Simulation summary

formula & space group & case & functional & result & experimental value \\
\hline
potassium germanium triiodide & R3m, No. 160 & - & DFT-LDA & V/N 39.6 Å3/atom & - \\
TaNbAsP & Imm2, No. 44 & - & DFT (PBE) & unit cell dimension a 3.389 Å; lattice constant b 3.417 Å; lattice constant c 11.61 Å; crystallographic density D$_{x}$ 9.380 g/cm^3; average nearest-neighbor distance 2.563 Å; closest atom–atom distance 2.533 Å & - \\
Sn3ZnO4 & Pmm2 & sheet, 2 layers & r²SCAN+D3(BJ) & effective mass of electrons 0.70 m_e & - \\
InGaAlAs$_{3}$ & Imm2, No. 44 & - & PBEsol+D3 & hole effective mass m$_{h}$* harmonically averaged over directions 0.090 m_e & - \\
TiP-type ZrAs & P63/mmc & Si substituting for As (site 2 of 2), 1 in 16 & PET-OMAD-S (machine-learned potential) & substitution energy 1.07 eV & - \\
(10-10)-oriented wurtzite cadmium(II) sulfide surface & - & d$_{slab}$ = 7.2 Å & DFT (PBEsol) & ionization energy 5.92 eV & CdS (P63mc): ionisation energy 7.26 eV (photoemission) \\
Ge2Si3 & C2/m & (001) surface, 10.6 Å film, hydrogen-capped & AM05 & E$_{vac}$ − E$_{CBM}$ 3.46 eV & - \\
wurtzite indium(III) nitride & P6$_{3}$mc, No. 186 & - & MACE-MPA-0 (machine-learned potential) & V/N 16.2 Å3/atom & volume 15.39 Å³/atom (diffraction) \\
(100)-oriented K$_{2}$Au$_{3}$ surface & Immm, No. 71 & d$_{slab}$ = 7.3 Å & PET-OMAD-S (machine-learned potential) & γ$_{surf}$ 0.46 J/m2 & - \\
SrHfCO & R3m & N substituting for O, 1 in 7 & MACE-MPA-0 (machine-learned potential) & substitution energy 3.11 eV & - \\
Nb4AsP3 & C2 & Hf substituting for Nb (site 2 of 3), 25% Hf & rev-vdW-DF2 & D(E) averaged from about 0.4 eV below to about 0.4 eV above E$_{F}$ 0.463 states/eV per atom & - \\
(110)-oriented magnesium metavanadate surface & C2/m, No. 12 & d$_{slab}$ = 6.4 Å & DFT (r2SCAN) & E$_{vac}$ − E$_{CBM}$ 4.95 eV & - \\